First-principles data

| compound | symmetry | theory | remark | result | experiment |
|---|---|---|---|---|---|
| ordered BaTe0.5Se2.5 | No. 35 | r2SCAN | - | total magnetic moment per atom 0.00 μB per atom | - |
| Zr4Se7S | P3m1 | r²SCAN+rVV10 | - | total magnetic moment per atom 0.00 μB per atom | - |
| Sr24RuSi8O7 | No. 2 | r²SCAN+rVV10 | - | cell volume per atom 26.2 Å^3/atom | - |
| CaLa2Ga6 | No. 191 | r2SCAN | - | total magnetic moment per atom 0.00 μB per atom | - |
| Y2Si3(113) surface | No. 38 | r²SCAN+rVV10 | - | surface energy per unit area 1.14 J/m^2 | - |
| CaMgS2 | No. 166 | HSE06 | - | theoretical electronic band gap 3.79 eV | - |
| Bi12Ga11BO48 | Cmmm | a learned potential, harmonic, on a structure that the potential relaxed and DFT didn't | - | wavenumber of the lowest-lying q = 0 optical phonon computed with an ML potential (negative for an unstable mode) -577 cm-1; ML-potential frequency of the top Gamma-point phonon excluding the LO shift 828 cm-1; lowest vibrational wavenumber among modes that double the unit cell (machine-learned force field, negative when imaginary) -578 cm-1; MLIP minimum phonon frequency ω_min (negative if imaginary, otherwise 0) -578 cm-1; highest phonon frequency from a machine-learned interatomic potential 852 cm-1 | - |
| ordered MnCoGe0.5Si0.5 | No. 1 | r2SCAN | - | largest local moment 3.38 μ_B; μ_0M_s 1.34 T; absolute spin polarisation at the Fermi level 47 %; FM stabilisation energy against the most favourable competing order 71 meV per magnetic atom | - |
| ScHf5Pd16Si7 | Pmm2 | r2SCAN | - | rigidity modulus 74 GPa; modulus of elasticity in tension 198 GPa | - |
| Rb2CuNbTe4 | No. 5 | r²SCAN+rVV10 | - | B0 18 GPa | - |
| Sc12Co4IrSn | No. 71 | r2SCAN | the magnetic order is undecided | total magnetic moment per atom 0.00 μB per atom | - |
| BaHfSe2S | No. 62 | r²SCAN+rVV10 | - | theoretical electronic band gap 0.98 eV | - |
| Ge23RuN32 | No. 215 | r²SCANh | - | cell volume per atom 9.9 Å^3/atom | - |
| rutile PdF2 | P42/mnm | HSE06 | - | cell volume per atom 14.2 Å^3/atom | volume 13.87 Å³/atom (diffraction) |
| AgBi5Ta4O18(100) surface | No. 26 | r2SCAN | - | surface energy per unit area 0.75 J/m^2 | - |
| scandium orthovanadate | No. 63 | r2SCAN | - | total magnetic moment per atom 0.00 μB per atom | - |
| UTaC2(010) surface | No. 62 | r2SCAN | - | WF 3.13 eV | - |
| ScZr2C3 | No. 12 | r2SCAN | - | rigidity modulus 136 GPa; modulus of elasticity in tension 335 GPa | - |
| LiAlSi2C3 | Cmc21 | r2SCAN | - | B0 184 GPa | - |
| Li2Al2GeTe6 | No. 122 | r²SCAN+rVV10 | - | mass density 4.49 g cm⁻³; energy above the convex hull of competing phases 38 meV per atom; crystal binding energy relative to isolated atoms 3.29 eV/atom | - |
| double perovskite La2MgGeO6 | - | HSE06 | - | theoretical electronic band gap 6.12 eV | - |
| CaIrGe3 | I4mm | r2SCAN | - | total magnetic moment per atom 0.00 μB per atom | - |
| LiTa3C2S2 | R-3m | r2SCAN | - | B0 163 GPa | - |
| strontium pyroniobate | No. 4 | HSE06 | - | theoretical direct band gap 4.30 eV | Sr2Nb2O7 (layered perovskite, Cmc21): band gap 4.0 eV |